Calculated properties

At the r²SCAN level, rhombohedral ordered Ca$_{2}$Ge$_{0.5}$Si$_{0.5}$ (R$\bar{3}$m, no. 166) shows a Pugh's ratio B/G of 1.42, a compressional wave velocity of 5.63 km s⁻¹, a shear-wave speed c$_{s}$ of 3.39 km s⁻¹, a mean sound velocity v$_{m}$ of 3.75 km s⁻¹, a characteristic Debye temperature Θ of 357 K and a theoretical minimum κ$_{L}$ of 0.70 W/m·K. At the r²SCAN level, tetragonal InAg$_{4}$Sc$_{5}$ (P4/mmm, no. 123) (remark: metallic, and in good metals electrons carry most of the heat) shows a Pugh's ratio B/G of 2.42, a compressional wave velocity of 4.60 km s⁻¹, a shear-wave speed c$_{s}$ of 2.37 km s⁻¹, a mean sound velocity v$_{m}$ of 2.66 km s⁻¹, a characteristic Debye temperature Θ of 289 K and a theoretical minimum κ$_{L}$ of 0.70 W/m·K. At the r²SCAN level, monoclinic ZnNi$_{2}$Sc$_{8}$ (C2/m, no. 12) (remark: metallic, and in good metals electrons carry most of the heat) shows a Pugh's ratio B/G of 2.51, a compressional wave velocity of 5.05 km s⁻¹, a shear-wave speed c$_{s}$ of 2.58 km s⁻¹, a mean sound velocity v$_{m}$ of 2.89 km s⁻¹, a characteristic Debye temperature Θ of 312 K and a theoretical minimum κ$_{L}$ of 0.75 W/m·K. According to r²SCAN+rVV10, trigonal SnNa$_{2}$Br$_{6}$ (P$\bar{3}$1m, no. 162) has a Pugh's ratio B/G of 2.21, a compressional wave velocity of 2.19 km s⁻¹, a shear-wave speed c$_{s}$ of 1.16 km s⁻¹, a mean sound velocity v$_{m}$ of 1.30 km s⁻¹, a characteristic Debye temperature Θ of 123 K and a theoretical minimum κ$_{L}$ of 0.26 W/m·K. According to r²SCAN, Ti10CoSb5 (I422) (remark: metallic, and in good metals electrons carry most of the heat) has a Pugh's ratio B/G of 1.87, a compressional wave velocity of 5.67 km s⁻¹, a shear-wave speed c$_{s}$ of 3.17 km s⁻¹, a mean sound velocity v$_{m}$ of 3.53 km s⁻¹, a characteristic Debye temperature Θ of 402 K and a theoretical minimum κ$_{L}$ of 0.98 W/m·K. At the r²SCAN level, Co2RuZnC (P4/mmm) (remark: metallic, and in good metals electrons carry most of the heat) shows a Pugh's ratio B/G of 2.22, a compressional wave velocity of 6.27 km s⁻¹, a shear-wave speed c$_{s}$ of 3.33 km s⁻¹, a mean sound velocity v$_{m}$ of 3.72 km s⁻¹, a characteristic Debye temperature Θ of 494 K and a theoretical minimum κ$_{L}$ of 1.4 W/m·K. Experiment gives CuGaTe2 (I-42d) a longitudinal speed of sound of 3.817 km/s, a transverse speed of sound of 2.115 km/s (polycrystal, ultrasonic pulse-echo) and a mean speed of sound of 2.364 km/s (polycrystal, 295 K, ultrasonic pulse-echo). Experiment gives CuGaTe2 (chalcopyrite, I-42d) a Debye temperature of 183 K. At the r²SCAN+rVV10 level, CuGaTe2 (R3m) (remark: metallic, and in good metals electrons carry most of the heat) shows a Pugh's ratio B/G of 2.49, a compressional wave velocity of 3.78 km s⁻¹, a shear-wave speed c$_{s}$ of 1.93 km s⁻¹, a mean sound velocity v$_{m}$ of 2.17 km s⁻¹, a characteristic Debye temperature Θ of 215 K and a theoretical minimum κ$_{L}$ of 0.47 W/m·K. According to r²SCAN+U, orthorhombic Mn$_{4}$O$_{3}$F$_{5}$ (Imm2, no. 44) has a Pugh's ratio B/G of 2.88, a compressional wave velocity of 6.47 km s⁻¹, a shear-wave speed c$_{s}$ of 3.15 km s⁻¹, a mean sound velocity v$_{m}$ of 3.54 km s⁻¹, a characteristic Debye temperature Θ of 467 K and a theoretical minimum κ$_{L}$ of 1.4 W/m·K.